crystal, space group, experimental value, theory, remark, net magnetic moment μ [Bohr magnetons per atom]
Al2Fe3Si4, #63, -, vdW-DF2, -, 0.00
C15 GdPt2, -, "net moment = 2.33 μB/atom (roughly, by magnetic measurements)", vdW-DF2, in its own antiferromagnetic order, 0.00
Cu2MnIn, Fm-3m, saturation moment per atom = 1 μB, DFT-r2SCAN, -, 1.01
cubic Laves phase HfZn2, -, -, revPBE, -, 0.28
marcasite chromium diantimonide, -, CrSb2 (I4/mcm): saturation moment per atom = 0.4 μB (saturation moment), r2SCAN+D3, D3 may have made this false; in its own antiferromagnetic order, 0.00
gadolinium monosilicide (GdSi), #62, "saturation moment per atom = 3.65 μB (single crystal, in a saturating field, 4.2 K, pulsed-field magnetization up to 40 T)", vdW-DF2, in its own antiferromagnetic order, 0.00
K2EuGeSe5, P21/c, -, BLYP, it relaxed far from the starting structure; in its own antiferromagnetic order, 0.00
Heusler Co2GaTi, -, saturation moment per atom = 0.1875 μB, vdW-DF2, -, 0.25
D022 VNi3, I4/mmm, -, optB86b-vdW, -, 0.00
titanium dibromide (TiBr2), #164, -, revTPSS, it relaxed far from the starting structure; in its own antiferromagnetic order, 0.00
Ge3Mo5, #193, -, revPBE, -, 0.00
perovskite O3TiY, #62, "saturation moment per atom = 0.16 μB (orthorhombic GdFeO3-type perovskite, single crystal, magnetometry)", BLYP, -, 0.20
CoB, Pnma, -, RPBE, -, 0.00
chrome carbide (Cr3C2), #62, -, rVV10, -, 0.00
spinel iron chromium sulfide, #227, saturation moment per atom = 0.214 μB (spinel), PBE0, -, 0.29
CsGdCdSe3, Cmcm, -, BEEF-vdW, in its own antiferromagnetic order, 0.00
CsGdZnTe3, Cmcm, -, HSEsol, in its own antiferromagnetic order, 0.00
CoLi3MnNiO6, #5, -, PBE0, in its own antiferromagnetic order, 0.00
Pd, Fm-3m, -, PBE0, -, 0.47
MoBr3, Pmmn, -, RPBE, it relaxed far from the starting structure; in its own antiferromagnetic order, 0.00
alpha-manganese(II) sulfide, #225, -, r2SCAN+rVV10, in its own antiferromagnetic order, 0.00
tricobalt tetrasulfide (Co3S4), #227, -, r2SCAN+rVV10, in its own antiferromagnetic order, 0.00
GaY, #63, -, r2SCAN+rVV10, -, 0.13
D03 triiron aluminide, -, saturation moment per atom = 1.3 μB, optB86b-vdW, -, 1.47
half-Heusler NiSbTi, -, -, optB88-vdW, -, 0.00
FeGeH6O6, #1, -, rVV10, -, 0.14
CrP4, C2/c, -, PBE0, in its own antiferromagnetic order, 0.00
Sr-122 (SrFe2As2), #139, -, r2SCAN+rVV10, in its own antiferromagnetic order, 0.00
hcp Ho, P63/mmc, saturation moment per atom = 10.34 μB (magnetization), r2SCAN+D3, 4f moments left out, 0.59
CdCl2-type nickel(II) chloride, -, -, DFT-r2SCAN, -, 0.67
orthorhombic lanthanum orthoferrite, #62, "saturation moment per atom = 0.0088 μB (orthorhombic perovskite, single crystal, in a saturating field, weak ferromagnetic moment of canted antiferromagnet)", DFT-r2SCAN, in its own antiferromagnetic order, 0.00
wolframite-type nickel(II) tungstate, -, -, r2SCAN+D4, in its own antiferromagnetic order, 0.00